Calculated properties

* CrTiCN [No. 160], -2% isotropic strain within the (0001) plane: optB88-vdW (remark: doubtful) largest local magnetic moment (spin contribution) 1.268 Bohr magnetons
* SrMgSeTe [No. 160]: PET-OMat-S (machine-learned potential) heat of formation -1.41 eV per atom
* TaWN2 [No. 25], +1% isotropic strain within the (010) plane: AM05 density of states within about 0.2 eV of the Fermi energy 0.409 states/eV per atom, average electron speed at the Fermi level 4.937 10⁵ m/s
* PbGeO2 [No. 8], at p = 8 GPa: rev-vdW-DF2 electron band mass 0.35 m₀
* RbAuTe2 [No. 194]: r²SCAN calculated band gap 0.00 eV
* Pt2Ni2GeSi3 [No. 6], -0.8% isotropic strain within the (100) plane: GGA-PBE maximum first-shell bond length around nickel 2.940 angstrom, strain perpendicular to the (100) plane 0.709 %
* CaMg2PBi [No. 156], +2.4% isotropic strain within the (11-20) plane: GGA-PBE (remark: doubtful) electron band mass 0.12 m₀
* Ge4SSe2Te [No. 6]: rev-vdW-DF2 minimum first-shell coordination distance d_min of S 2.411 angstrom, maximum first-shell bond length around sulfur 2.519 angstrom
* WVS2Te2 [No. 156]: PBE+D3(BJ) volume per atom 20.1 Å3/atom
* AlGaP2 [No. 156]: GGA-PBE (remark: doubtful: the k-points may have missed a band edge, or a crossing of bands) electron band mass 0.15 m₀
* Mo3Ir [No. 25]: r²SCAN density of states within about 0.2 eV of the Fermi energy 0.965 states/eV per atom, average electron speed at the Fermi level 3.825 10⁵ m/s
* W2GeSi3 [No. 38], -1.5% isotropic strain within the (001) plane: GGA-PBE density of states within about 0.2 eV of the Fermi energy 0.127 states/eV per atom
* galena (PbS) [No. 225]: GGA-PBE Poisson's ratio (Hill) 0.260, isotropic aggregate VP 3.567 km s⁻¹, transverse wave speed cT in a polycrystalline solid 2.032 km s⁻¹, Debye temperature ΘD from the average sound velocity 224.1 K; vs measured: Poisson's ratio = 0.276 (isotropic average of measured elastic constants), longitudinal speed of sound = 3450 m/s (300 K, ultrasonic pulse-echo), transverse speed of sound = 1900 m/s (300 K, ultrasonic pulse-echo), Debye temperature = 225 K (cubic NaCl, calorimetric, 3-D Debye fit to heat capacity, 50 K to room temperature)
* PdAuSn8 [No. 21], +3.38% shear deformation between [001] and [100]: r²SCAN (remark: doubtful) density of states within about 0.2 eV of the Fermi energy 0.394 states/eV per atom
* Ba2TiSnO6 [No. 123]: GGA-PBEsol a-axis lattice constant 4.067 angstrom, unit-cell parameter c 8.098 angstrom, crystal density 6.659 g/cm3, average nearest-neighbor distance ⟨dNN⟩ 2.166 angstrom, minimum first-shell coordination distance d_min of Ti 1.947 angstrom, maximum first-shell bond length around titanium 2.034 angstrom
* CoNiGe2 [No. 4]: GGA-PBEsol heat of formation -0.27 eV per atom
* HfTiSi2 [Pmmm]: GGA-PBEsol (remark: doubtful: it includes the strain energy of another functional's geometry) heat of formation -0.54 eV per atom
* HfTiN2 [No. 187]: GGA-PBE heat of formation -1.64 eV per atom
* ScGaAl2N4 [P-42m]: HSE calculated band gap 4.35 eV
* hexagonal ZnS, initially wurtzite: GGA-PBE heat of formation -0.82 eV per atom; vs measured: ZnS (phase not stated): formation enthalpy = -200.8 kJ/mol (298 K)
* W3S4Se2, nanosheet: PW91 (remark: doubtful) IP 5.81 eV
* MgSc [Pm-3m]: r²SCAN volume per atom 23.3 Å3/atom
* Sr2TiZrO6 [No. 123]: GGA-PBE volume per atom 13.5 Å3/atom
* In3GaP3As [No. 25], +2.4% isotropic strain within the (001) plane: HSE06@PBE calculated min. direct gap 1.029 eV